Computed values

| Crystal | Symmetry | Functional | Remark | Result | experiment |
|---|---|---|---|---|---|
| FeNbO4 | C2/m | HSE06 | - | calculated least direct gap 3.83 eV; calculated band gap with spin-orbit coupling 3.67 eV | FeNbO4 (phase not stated): band gap = 2.05 eV (indirect, photoelectrolysis quantum efficiency); FeNbO4 (alloy, Pbcn): band gap = 2.08 eV (photoelectrochemical spectral response) |
| Mg2GeSiN4 | Pmn21 | HSE06 | - | calculated least direct gap 4.00 eV; calculated band gap with spin-orbit coupling 4.00 eV | - |
| stannite-type CuZn2InS4 | - | HSE06 | - | calculated least direct gap 2.09 eV | - |
| Ca2BeN2 | I4/mmm | HSE06 | - | calculated least direct gap 2.09 eV | - |
| cubic antiperovskite Ca3SbN | - | HSE06 | - | calculated least direct gap 1.09 eV | - |
| ordered In0.5Al0.5P | P-4m2 | HSE06 | - | calculated least direct gap 2.47 eV | In0.5Al0.5P (zincblende random alloy, F-43m): smallest direct gap = 2.6 eV (film, low-temperature optical absorption) |
| TlBr2 | Pnna | HSE06+D3 | - | calculated least direct gap 2.81 eV; density 5.54 g/cm³; energy above competing phases -11 meV/atom | - |
| BeSiP2 | I-42d | HSE06 | - | calculated least direct gap 1.85 eV | - |
| RbIn3O5 | Pnma | r2SCANh | - | calculated least direct gap 2.95 eV; calculated band gap with spin-orbit coupling 2.93 eV; density 6.24 g/cm³; energy above competing phases -4 meV/atom | - |
| Ba8Bi4H2O | I4/mmm | HSE06 | - | calculated least direct gap 1.07 eV; density 6.13 g/cm³; energy above competing phases 6 meV/atom | - |
| SrZnO2 | Pnma | HSE06 | - | calculated least direct gap 3.85 eV; calculated band gap with spin-orbit coupling 3.84 eV | SrZnO2 (Pnma): band gap = 3.95 eV (nanostructure, optical absorption edge) |
| Na3LaO3 | R-3 | HSE06 | - | calculated least direct gap 4.41 eV; density 3.88 g/cm³; energy above competing phases 55 meV/atom | - |
| Ra5Ta4O15 | P-3m1 | HSE06 | - | calculated least direct gap 4.72 eV; calculated band gap with spin-orbit coupling 4.51 eV; density 9.64 g/cm³; energy above competing phases -16 meV/atom | - |
| ScAl2CON | P3m1 | HSE06 | - | calculated least direct gap 3.69 eV | - |
| GeTeSe | P21/c | HSE06 | - | calculated least direct gap 1.65 eV | - |
| Ag2FeGeS4 | Pmn21 | HSE06 | - | calculated least direct gap 2.17 eV | - |
| Cu2CdSnTe3S | Cm | HSE06 | - | calculated least direct gap 0.73 eV | - |
| BaSn3O4 | R3m | HSE06 | - | calculated least direct gap 1.89 eV | - |
| Ca2Si5N8 | Cc | HSE06 | - | calculated least direct gap 4.89 eV; density 3.07 g/cm³; energy above competing phases -44 meV/atom | - |
| wolframite InTaO4 | - | HSE06 | - | calculated least direct gap 5.53 eV; calculated band gap with spin-orbit coupling 5.33 eV; density 8.25 g/cm³; energy above competing phases -54 meV/atom | - |
| TlCuZrTe3 | Cmcm | HSE06 | - | calculated least direct gap 0.40 eV; density 7.12 g/cm³; energy above competing phases -8 meV/atom | - |
| monoclinic ScOF | P21/c | HSE06 | - | calculated least direct gap 6.53 eV | - |
| SrLu2O4 | Cmcm | PBE0 | - | calculated least direct gap 5.59 eV; calculated band gap with spin-orbit coupling 5.45 eV; density 8.39 g/cm³; energy above competing phases 33 meV/atom | - |
| Ca3Ta2O8 | I41/a | HSE06 | - | calculated least direct gap 5.87 eV | - |
| ZnAlAsS | Pmn21 | r2SCANh | - | calculated least direct gap 2.74 eV; calculated band gap with spin-orbit coupling 2.70 eV; density 3.91 g/cm³; energy above competing phases 3 meV/atom | - |
| Y3ScO6 | R-3 | HSE06 | - | calculated least direct gap 6.22 eV; calculated band gap with spin-orbit coupling 6.20 eV | - |
| LiSmMo2O8 | P1 | HSE06 | 4f levels left out | calculated least direct gap 4.93 eV; calculated band gap with spin-orbit coupling 4.89 eV | - |
| GeSb4Se7 | P-3m1 | HSE06+D3 | - | calculated least direct gap 0.11 eV; density 6.23 g/cm³; energy above competing phases 25 meV/atom | - |
| AgZn2InTe4 | I-42m | HSE06 | - | calculated least direct gap 1.47 eV; calculated band gap with spin-orbit coupling 1.19 eV | - |
| Li2PbO3 | C2/c | HSE06 | - | calculated least direct gap 2.59 eV; calculated band gap with spin-orbit coupling 2.39 eV; density 7.01 g/cm³; energy above competing phases -18 meV/atom | - |
| LBO (LiB3O5) | Pna21 | r2SCANh | - | calculated least direct gap 8.12 eV; density 2.50 g/cm³; energy above competing phases -2 meV/atom | band gap = 7.75 eV (298 K, direct), density = 2.4 g/cm³ (single crystal) |
| Cd3BeTe4 | P-43m | HSE06 | - | calculated least direct gap 2.10 eV | - |